compound  space group  system  theory  result  expt.
copper telluride Cu2Te3  C2/m, No. 12  (111) slab  rev-vdW-DF2  work function 4.86 eV  -
zirconium tin nitride Zr5Sn3N  P6_3/mcm, No. 193  -  r²SCAN  formation enthalpy -0.95 eV/atom  -
Th2NiSi4Te2  I4/mmm, No. 139  -  r²SCAN  volumetric mass density 7.38 g/cc; ΔE vs. competing phases 153 meV per atom; energy of cohesion 5.12 eV/atom; density of states at the Fermi level 0.25 per eV per atom  -
Ca5B3N6  Im-3m, No. 229  -  r2SCAN+rVV10  total magnetic moment per atom 0.00 μB per atom  -
LiAgMgZn3Al2O8  P2, No. 3  -  r²SCAN  total magnetic moment per atom 0.00 μB per atom  -
magnesium molybdenum oxide MgMo2O7  C2/c, No. 15  -  r²SCAN  average volume per atom 20.7 Å3/atom  MgMo2O7 (P21/c): volume = 15.68 Å³/atom (diffraction)
Cd2Zn2PSe2Br  Pc, No. 7  -  r2SCAN+rVV10  formation enthalpy -0.63 eV/atom  -
zirconium ruthenium telluride Zr6RuTe2  P-62m, No. 189  -  r²SCAN  formation enthalpy -0.66 eV/atom  -
NaCaBiMoO6  Pna2_1, No. 33  (100) slab  r²SCAN  ionization energy 6.74 eV  -
Mo5ReAsTe7  P-1, No. 2  -  r²SCAN  B0 38 GPa  -
KZr2N3  I4/mmm  -  r2SCANh  average volume per atom 15.7 Å3/atom  -
Na2Ba3HgPo2Te2  P4/nmm  -  r2SCAN+rVV10  B0 26 GPa  -